Within DFT-r2SCAN, monoclinic ordered Si0.5Ge0.125Sn0.375 (Cm) is found to have a volume of 25.6 Å³ per atom. alpha-GeSe (Pnma) (-1.5% biaxial strain in the (001) plane) was studied in rVV10, where its volume equals 24.7 Å³ per atom. In experiments on unstrained GeSe (Pnma), the volume is 22.91 Å³/atom (diffraction). Within B3LYP, monoclinic BaSr3AsSe2I (Pm) is found to have a volume of 36.0 Å³ per atom. Within DFT-r2SCAN, cassiterite (tin dioxide) (+3.6% biaxial strain in the (110) plane) is found to have a volume of 12.8 Å³ per atom. In the lab, unstrained SnO2 (P42/mnm) shows a volume of 11.91 Å³/atom (diffraction). orthorhombic Cd2ZnS2Se (Imm2) was studied in DFT-r2SCAN, where its volume equals 24.4 Å³ per atom. Within DFT-r2SCAN, zircon-type lutetium phosphate (at 16 GPa) is found to have a volume of 10.6 Å³ per atom. When LuPO4 (I41/amd) at ambient pressure is measured, the volume is 11.45 Å³/atom (diffraction). Within DFT-r2SCAN, triclinic In2Al3GaP6 (P1) is found to have a volume of 22.1 Å³ per atom. Within DFT (LDA), fluorite-type silica is found to have a volume of 7.7 Å³ per atom. When SiO2 (P3221) is measured, the volume is 12.54 Å³/atom (diffraction). Within DFT-r2SCAN, tetragonal B5N2P2As (I-4m2) (at 5 GPa) is found to have a volume of 9.4 Å³ per atom. InTaO4 (Cmmm) was studied in AM05, where its volume equals 12.4 Å³ per atom. When InTaO4 (P2/c) is measured, the volume is 11.98 Å³/atom (diffraction). Within SevenNet-l3i5 (machine-learned potential), monoclinic Li2SiS3 (Cc) is found to have a volume of 19.9 Å³ per atom. Within N12, orthorhombic TaCuGaAl (Pmmm) is found to have a volume of 14.5 Å³ per atom. tetragonal Li2GaAlSe4 (I-42m) was studied in r²SCAN+D3(BJ), where its volume equals 22.6 Å³ per atom. Within MACE-MPA-0 (machine-learned potential), Fe2Pd4CuPt (Cmmm) (at 4 GPa) is found to have a volume of 14.1 Å³ per atom. Within PET-OMat-S (machine-learned potential), trigonal NiAuIn2 (P-3m1) is found to have a volume of 20.4 Å³ per atom. tetragonal Ca2ScTaO6 (I4/m) was studied in MACE-MPA-0 (machine-learned potential), where its volume equals 12.7 Å³ per atom. Within optB88-vdW, tetragonal Sc2HfPd (P4/mmm) is found to have a volume of 20.2 Å³ per atom. Within DFT-HSE06, hexagonal hafnium silicate (P6_3mc) is found to have a volume of 22.9 Å³ per atom. Experiment gives HfSiO4 (I41/amd) a volume of 10.73 Å³/atom (diffraction). Within r²SCAN+D3(BJ)-ATM, trigonal BaMgAg2V2O8 (P-3) is found to have a volume of 13.4 Å³ per atom. cubic Be5Pt (F-43m) (-2.4% biaxial strain in the (001) plane) was studied in AM05, where its volume equals 8.4 Å³ per atom. Within DFT-PBEsol, rhombohedral RbK2Cu3AsP (R3m) is found to have a volume of 23.7 Å³ per atom. tetragonal SrHfO3 (I4/mcm) (+2% biaxial strain in the (001) plane) was studied in DFT-r2SCAN, where its volume equals 14.1 Å³ per atom. Within vdW-DF-C09, Pt2Mo-type VNi2 (Immm) is found to have a volume of 11.0 Å³ per atom. Experimentally, it has a volume of 11.57 Å³/atom (diffraction). Within DFT-r2SCAN, hexagonal IrAl2 (P-62m) is found to have a volume of 14.4 Å³ per atom. orthorhombic NbW2RuC4 (Cmm2) was studied in HSE12s+SOC, where its volume equals 10.2 Å³ per atom. Within r²SCAN+SOC, hexagonal LuCuGa (P6_3/mmc) is found to have a volume of 17.8 Å³ per atom. Within PBEsol+D3(BJ), monoclinic Sr2AgAuO4 (C2/m) (+1% biaxial strain in the (100) plane) is found to have a volume of 15.1 Å³ per atom. Within MACE-MPA-0 (machine-learned potential), HgZnSe2 (R3m) is found to have a volume of 27.2 Å³ per atom. trigonal Al3B3As4Sb2 (P3m1) (+1.5% biaxial strain in the (0001) plane) was studied in DFT-r2SCAN, where its volume equals 20.5 Å³ per atom. orthorhombic Mo5W (Cmmm) was studied in r²SCAN-L, where its volume equals 15.9 Å³ per atom. Within HSEsol, cubic TiRh7 (Fm-3m) (+2% biaxial strain in the (001) plane) is found to have a volume of 13.6 Å³ per atom. Within DFT-PBEsol, tetragonal Sc2CuSi2 (P4/mbm) is found to have a volume of 16.1 Å³ per atom.